1. BiSbSeTe2 [C2/m]: BLYP+D3(BJ) calculated band gap 0.22 eV
2. HfSn$_{3}$Se$_{8}$ [P$\bar{3}$m1], 2D sheet, 1 ML: HSE06@PBE calculated band gap 0.90 eV
3. B1 calcium selenide, (001) surface plane, 14.7-Å-thick slab: HSE06@PBE calculated band gap 3.32 eV; vs measured: bulk CaSe (Fm-3m): band gap = 3.85 eV
4. TiCo6Si5Ge [P-6m2]: LDA (VWN) calculated band gap 0.00 eV